With GGA-PBE, we obtain for CoPt₂Ni (Cm) (-1.5% uniaxial strain along [100], other dimensions held) a computed E_g of 0.00 eV.

With rSCAN, we obtain for SrRuO₃ (Cmcm) (at 20 GPa) (remark: doubtful: the k-mesh, or the interpolation on it, may be too coarse) a density of states at the Fermi energy of 0.325 states/eV per atom.

With PET-OMat-S (machine-learned potential), we obtain for α-LiGaO₂ (R-3m) (-0.5% uniaxial strain along [0001]) an E_strained − E_unstrained of 0.164 meV/atom and an axial stress under uniaxial loading (tensile positive) of -1.104 GPa.

With r2SCAN+D4, we obtain for ordered In₀.₅Ga₀.₅N (P-4m2) (+1% biaxial strain in the (001) plane) (remark: without LO-TO splitting) a maximum zone-center phonon frequency (no LO-TO splitting) of 625 cm-1.

With GGA-PBE, we obtain for CdCr₂Se₄ (Fd-3m) (on the lattice of ZnCr2Se4) a net magnetization of 0.86 μ_B/atom. Experiment gives unstrained CdCr2Se4 (Fd-3m) a saturation moment per atom of 0.8543 μB (magnetometry).

Calculations on trigonal Te with GGA-PBEsol yield a bulk modulus K of 36 GPa. Experimentally, it has a bulk modulus of 19.4 GPa (trigonal chain structure, high-pressure x-ray diffraction).

Calculations on InGaSb2 (P3m1) with GGA-PBE (remark: without LO-TO splitting) yield a maximum zone-center phonon frequency (no LO-TO splitting) of 209 cm-1.

With PET-OMat-S (machine-learned potential), we obtain for MgZn₅Se₃Te₃ (P3m1) a volume per atom of 27.2 Å3/atom.

Calculations on PdNiGe₂ (P2₁/c) (-1.5% biaxial strain in the (001) plane) with GGA-PBE yield a cell length a of 6.948 Å, a b lattice parameter of 5.522 Å, a length of lattice vector c of 7.070 Å, a mass per unit volume of 8.545 g/cm³, a mean NN distance of 2.422 Å and a minimum first-shell distance around Ni of 2.387 Å.

Calculations on an isolated sheet of GaAsP₂ with GGA-PBE yield a cell length a of 3.694 Å, a b lattice parameter of 21.32 Å, a mean NN distance of 2.346 Å, a thickness between the outermost atoms of 5.240 Å, a minimum first-shell distance around P of 2.304 Å and a d_max from P to its first coordination shell of 2.437 Å.

Calculations on B2 RuTa (Pm-3m) with r²SCAN yield a mass per unit volume of 14.85 g/cm³, a mean NN distance of 2.736 Å, a cell length a of 3.159 Å and a mean Ta-site bond distance (CN = 8) of 2.736 Å. In experiments on RuTa (Pm-3m), a = 3.187 Å (diffraction). In experiments on RuTa (L1_0, P4/mmm), the density is 14.83 g/cm³.

Calculations on CaBi₂SnO₆ (R-3) (-0.75% biaxial strain in the (0001) plane) with HSE yield a computed direct gap E_g,dir of 3.901 eV.